DFT results

[OFR2] δ-WN (space group P-6m2): volume per atom = 10.2 Å³ per atom [experiment: volume 10.23 Å³/atom (diffraction)]
[PET-OMat-S (machine-learned potential)] CrNi2Al3 (space group P4/mmm) (remark: not the ground state): volume per atom = 12.6 Å³ per atom